First-principles data

crystal & space group & functional & stiffness matrix element C44 [GPa] & ν$_{VRH}$ & polycrystalline longitudinal elastic wave velocity v$_{l}$ [km/s] & speed of sound (shear waves, polycrystal) [km/s] & Debye temperature Θ$_{D}$ from the average sound velocity [K] & experiment \\
\hline
W & - & DFT (LDA) & 149.3 & 0.300 & 5.271 & 2.818 & 376.7 & C44 160.7 GPa (single crystal, 298 K), Poisson's ratio 0.28 (bcc), longitudinal speed of sound 5.22 km/s (polycrystal, 295 K), transverse speed of sound 2.91 km/s, Debye temperature 310 K (3-layer polytype, calorimetric, fitted where Cm = half of 3R) \\
tetragonal Ta-Ti-W compound TaTiW$_{2}$ & P4/mmm & MACE-MPA-0 (machine-learned potential) & 56.13 & 0.360 & 4.393 & 2.055 & 270.1 & - \\